Formula; Space group; System; Functional; Result; measured
stannite Cu2HgGeS4; I-42m; +2.25% biaxial strain in the (001) plane; DFT-PBEsol; atomic volume 19.7 Å³ per atom; unstrained Cu2HgGeS4 (I-42m): volume 19.84 Å³/atom (diffraction)
LiNbO3-type MnTiO3; -; pressurized to 8 GPa; DFT (r2SCAN); ΔV/V -3.973 %; -
hexagonal CuO; P6_3/mmc; pressurized to 2.5 GPa; MACE-MPA-0 (machine-learned potential); atomic volume 12.5 Å³ per atom; CuO (C2/c) at ambient pressure: volume 10.13 Å³/atom (diffraction)
tetragonal Sr2ZnN2; I4/mmm; +1% (100) biaxial strain; DFT-PBEsol; "strain energy 1.890 meV/atom; average in-plane normal stress (+ tensile, − compressive) 1.683 GPa"; -
monoclinic In2AlP2As; Cm; -; DFT (LDA); mh* (harmonic average over directions) 0.177 m0; -
monoclinic HfNbCN; P2/m; -; SevenNet-l3i5 (machine-learned potential); energy relative to the ordered R3m structure 17.46 meV/atom; -
rhombohedral Hf5CN4; R-3m; -; DFT-PBE; formation enthalpy -1.63 eV per atom; -
tetragonal ordered Cs0.5Rb0.5I; P4/mmm; -; SevenNet-l3i5+D3(BJ) (machine-learned potential); "elastic stiffness constant C44 6.36 GPa; Hill-averaged Poisson ratio 0.283; isotropic aggregate VP 2.292 km/s; speed of sound (shear waves, polycrystal) 1.261 km/s; Debye temperature from elastic wave velocities 117.7 K"; -